Crystal, Space group, Functional, Remark, Result, experimental value
Cl₃In, "C2/m, monoclinic", rev-vdW-DF2, -, lattice constant a 6.451 Å; lattice constant b 11.159 Å; lattice constant c 6.306 Å; cell angle β 109.52 degrees, "a = 6.415, b = 11.09, c = 6.292 Å (229.99 K, X-ray diffraction, on the paper's own axes)"
Heusler InMnNi₂, -, AM05, -, formation energy -0.07 eV/atom, "formation enthalpy = -97.99 kJ/mol (298 K, direct reaction calorimetry)"
CsBiGeS4, P21/c, B3LYP, -, formation energy -0.72 eV/atom, -
spinel ZnCr2S4, Fd-3m, PBEsol, -, bulk modulus 97 GPa, "bulk modulus = 96 GPa (300 K, synchrotron powder XRD in a diamond anvil cell with helium)"
S₃TaTl, "Pnma, orthorhombic", optB86b-vdW, -, computed least direct gap 0.40 eV, "band gap = 0.78 eV (chain structure of edge-sharing double octahedra, powder, optical measurement)"
Ca3Cr2Si3O12, Ia-3d, optB88-vdW, -, formation energy -3.03 eV/atom, "formation enthalpy = -6034.6 kJ/mol (uvarovite, 298 K)"
rhombohedral B₄C, "R3̄m, rhombohedral", "BEEF-vdW, with its ensemble's spread", -, formation energy -0.04 eV/atom, formation enthalpy = -17.1 kcal/mol (298 K)
LiH, Fm-3m, r2SCAN+D3, -, formation energy -0.51 eV/atom, "formation enthalpy = -90.5 kJ/mol (rock-salt, 298 K)"
rock-salt TiN, Fm-3m, PBE0, "the same as without the splitting, since it is a metal in PBE0", highest phonon at Γ with LO-TO splitting 549 cm⁻¹, -
C15 GdIr₂, -, PBEsol, -, volume 17.7 Å³/atom, volume = 17.93 Å³/atom (diffraction)
cubic InP, "F4̄3m, cubic", r2SCANh, -, bulk modulus 71 GPa, bulk modulus = 71 GPa (from measured elastic constants)
C49 Si₂Zr, -, optB86b-vdW, -, formation energy -0.68 eV/atom, formation enthalpy = -162 kJ/mol
hexagonal perovskite Ba₅O₁₅Ta₄, -, HSEsol, -, computed least direct gap 4.58 eV, -
B₄La, "P4/mbm, tetragonal", vdW-DF-cx, -, volume 11.1 Å³/atom, volume = 11.21 Å³/atom (diffraction)
As2O5, P212121, PBE, -, formation energy -1.05 eV/atom, formation enthalpy = -1.37 eV/atom (298 K)
ErPO4, I41/amd, PBE+D3, the highest polar mode's, TO phonon at Γ 1032 cm⁻¹, -